| crystal | space group | case | theory | remark | result | experimental value |
|---|---|---|---|---|---|---|
| spinel cadmium selenochromite | Fd-3m | - | HSE06 hybrid DFT | - | computed band gap 1.26 eV | band gap 1.3 eV (300 K) |
| argentic oxide | I41/a | - | r2SCAN meta-GGA | - | density 7.65 g/cm³; energy above competing phases -33 meV/atom; cohesive energy 3.01 eV/atom | AgO (P21/c): density 7.44 g/cm³ (293 K) |
| LaPd5 | P6/mmm | (11-21)-oriented surface | r2SCAN meta-GGA | - | surface energy 1.40 J/m2 | - |
| FeSi15H14 | P1 | Mn on Fe's site | the study of a defect (r2SCAN+rVV10, along one configuration coordinate) | relaxed again to a c axis 6% shorter than its try's | room-temperature width of the acceptor's emission band 0.48 eV; defect's Huang-Rhys factor 10.5 | - |